* Ba1 Pb3 S4 in Cmmm: GGA-PBEsol lowest zone-center optical phonon frequency (negative if imaginary) -43.25 cm⁻¹
* delta-AuSn in P6₃/mmc: HSE mean atomic volume 23.0 Å3/atom [experiment: volume = 22.35 Å³/atom (diffraction)]
* LuBr2I in Cmcm: GGA-PBEsol (remark: without LO-TO splitting) highest optical phonon frequency at Γ 174 cm⁻¹
* Hf3 Pd2 Ti1 in P4mm: PET-OMat-S (machine-learned potential) lowest zone-center optical phonon frequency (negative if imaginary) 60.04 cm⁻¹